Calculated properties

formula & symmetry & case & method & remark & cell volume per atom [Å3/atom] & expt. \\
\hline
FeBi$_2$SnO$_6$ & Cm, monoclinic & - & DFT (PBE) & not the ground state & 15.0 & - \\
TiNbC2 & R-3m & - & PET-OMat-S (machine-learned potential) & - & 10.8 & - \\
SnC & R3m & - & DFT (PBE) & - & 16.4 & - \\
Si$_{11}$GeN$_{16}$ & P1, triclinic & +2% axial strain in the [001] direction & GFN1-xTB (tight binding) & - & 11.6 & - \\
TlAl$_2$ & P$\bar{3}$m1, trigonal & - & DFT (PBE) & - & 22.0 & - \\
CsCl-type CaCd & - & - & RPBE & - & 29.5 & - \\
PbSi$_2$C$_3$ & Imm2, orthorhombic & +0.8% axial strain in the [010] direction & DFT (PBE) & - & 12.8 & - \\
BiGaAsSb & R3m & - & DFT (PBEsol) & - & 24.6 & - \\
AuLi$_2$AsTe$_4$ & P$\bar{4}$2m, tetragonal & (110) plane strained biaxially by -0.8% & PBE+D4 & - & 29.2 & - \\
SnSiO$_4$ & I4$_1$/a, tetragonal & - & rigid-ion Morse (force field) & - & 10.1 & - \\
Mo$_2$N & R$\bar{3}$m, rhombohedral & - & DFT (PBE) & - & 12.1 & Mo2N (I41/amd): volume 11.76 Å³/atom (diffraction) \\
Y$_2$Re$_4$SiGeC$_2$ & Amm2, orthorhombic & (001) plane strained biaxially by -2.4% & DFT (PBEsol) & - & 15.1 & - \\
PtPdSe$_2$S$_2$ & P2$_1$/c, monoclinic & (001) plane strained biaxially by +1.6% & PET-MAD-S 1.6 (machine-learned potential) & - & 23.1 & - \\
TaWS$_4$ & P$\bar{3}$m1, trigonal & (0001) plane strained biaxially by -1.2% & PBE+D3(BJ) & - & 17.7 & - \\
BiFeO2S & Pmm2 & - & rev-vdW-DF2 & - & 15.2 & - \\
B2 AlRu & - & -3% axial strain in the [111] direction & DFT (LDA) & - & 12.7 & unstrained AlRu (Pm-3m): volume 13.39 Å³/atom (diffraction) \\